Computed values

compound & symmetry & system & method & remark & electron affinity [eV] & lab value \\
\hline
Zr2Se3S & Cm & sheet, 2 layers & optB86b-vdW & - & 5.45 & - \\
BAlN2 & Pmn21 & (100) surface, 9.9 Å film & PBE0@PBE & - & 1.57 & - \\
Mg2BeCd2Te5 & R3m & (11-20) surface, 9.0 Å film & GGA-PBE & - & 3.61 & - \\
ordered InTe0.5Se0.5 & #8 & freestanding sheet, 1 layer & PBE+D3(BJ) & doubtful & 4.08 & - \\
β-Si3N4 & P63/m & (0001) surface, 7.3 Å film & HSE06@PBE & - & 3.41 & Si3N4 (amorphous): electron affinity = 2.1 eV \\
gamma-lithium aluminate & - & (001) surface plane, 9.4 Å film & PBEsol+D3 & - & 2.56 & - \\
Al2InSrSb & #156 & (11-20) surface plane, 4.5 Å film & GGA-PBEsol & - & 3.47 & - \\
alpha-quartz silica & #154 & (0001) surface plane, 5.5 Å film & vdW-DF-cx & - & 4.89 & SiO2 (phase not stated): electron affinity = 0.9 eV \\
ordered SnS0.5Se0.5 & #38 & freestanding sheet, 2 layers & rev-vdW-DF2 & doubtful & 3.75 & - \\
h-magnesium oxide & #194 & (10-10) surface plane, 9.1 Å film & GGA-PBE & - & 2.25 & MgO (Fm-3m): electron affinity = 0.85 eV \\
CuPt-ordered InGaP2 & R3m & (11-20) surface, 4.1 Å film & HSE06@PBE & - & 3.35 & - \\
hafnium oxide (HfO2) & - & (100) slab, about 10 Å thick, with Se for the outermost O & LAK & - & 4.65 & - \\
ordered Ga0.5Al0.5N & #26 & (010) surface plane, 10.9 Å film & GGA-PBEsol & - & 3.60 & - \\
tungsten diselenide (WSe2) & - & freestanding sheet & GGA-PBE & - & 3.40 & - \\
molybdenum ditelluride (MoTe2) & - & freestanding sheet & HSE & - & 3.77 & - \\
AlSb & F-43m & (110) surface, 8.7 Å film & r²SCAN & - & 4.09 & electron affinity = 3.6 eV ((110) face, photoelectric threshold minus the band gap) \\
SrCdF4 & R-3m & (11-20) surface, 5.9 Å film & GGA-PBEsol & - & 2.61 & - \\
B2 cesium chloride & - & (110) surface plane, 5.8 Å film & DFT-LDA & - & 1.27 & - \\
PtSSe & P21/m & sheet, 3 layers & PBE+rVV10L & - & 4.80 & - \\
ZnHgCdS3 & #44 & (010) surface plane, 5.9 Å film & DFT-LDA & - & 4.49 & - \\
ordered Si0.5Ge0.5C & - & freestanding sheet & revTPSS & - & 2.55 & - \\
tantalum pentoxide (Ta2O5) & #65 & (010) surface plane, 12.9 Å film & DFT-LDA & - & 5.01 & Ta2O5 (phase not stated): electron affinity = 3.3 eV \\
Na3BiO4 & I-42m & (100) surface, 5.2 Å film & r²SCAN & - & 3.84 & - \\
Janus SnSSe & #156 & freestanding sheet, 2 layers & HSE06@PBE & doubtful & 4.85 & - \\
GaAlO3 & R-3 & (0001) surface, 8.9 Å film & PBE0@PBE & - & 2.22 & - \\
CuAlTe2 & R-3m & (11-20) surface, 8.0 Å film & GGA-PBEsol & - & 3.36 & - \\
In3PAsSb & #44 & (100) surface plane, 6.6 Å film & GGA-PBE & - & 4.41 & - \\
ReMoNbS6 & - & neutral sulfur vacancy (next to 2 Mo and 1 Nb) in a sheet, 27-atom cell & r2SCAN+D3(BJ) & - & 4.85 & - \\
Sb2Se2Te & R3m & sheet, 1 layer & GGA-PBE & doubtful & 4.74 & - \\
ordered GaSe0.5S0.5 & #12 & freestanding sheet, 1 layer & HSE06@PBE & - & 3.36 & - \\
SnGe4Se2Te3 & Cm & (010) surface, 6.2 Å film & HSE06@PBE & - & 4.09 & - \\
HgCd2SeTe2 & #156 & (11-20) surface plane, 9.0 Å film & optB88-vdW & - & 4.54 & - \\